Nb3Ir (Pm-3n): theory against experiment

Debye temperature. Calculations give 390 K with vdW-DF-cx, 391 K with LDA, 359.3 K with MACE-MPA-0 (machine-learned potential), 422 K with HSE06, 434 K with PBE0, 381 K with RPBE, 397.1 K with PBEsol, 418 K with r2SCANh, 403 K with B3LYP, 384 K with PBE, 398 K with SCAN, 397 K with MS2, 385 K with vdW-DF3-opt2 and 401.6 K with r²SCAN. Measurements give 377 K (calorimetric, specific heat).

Volume. Calculations give 16.67 Å³/atom with PBEsol, 17.33 Å³/atom with PET-OMat-S (machine-learned potential), 17.21 Å³/atom with PBE, 17.06 Å³/atom with r²SCAN, 16.4 Å³/atom with LDA, 16.53 Å³/atom with SOGGA, 16.9 Å³/atom with PBE0, 16.86 Å³/atom with HSE06, 16.82 Å³/atom with r2SCAN+D3, 17.28 Å³/atom with BEEF-vdW, 16.98 Å³/atom with rev-vdW-DF2, 16.83 Å³/atom with vdW-DF3-opt1, 17.36 Å³/atom with revPBE and 17.64 Å³/atom with LAK. Measurements give 16.89 Å³/atom (diffraction) and 16.92 Å³/atom (diffraction).

Density. Calculations give 11.55 g/cm³ with r2SCAN+rVV10, 11.46 g/cm³ with r²SCAN, 11.35 g/cm³ with PBE, 11.63 g/cm³ with revTPSS, 11.73 g/cm³ with PBEsol and 11.92 g/cm³ with LDA. Experiment gives 11.52 g/cm³.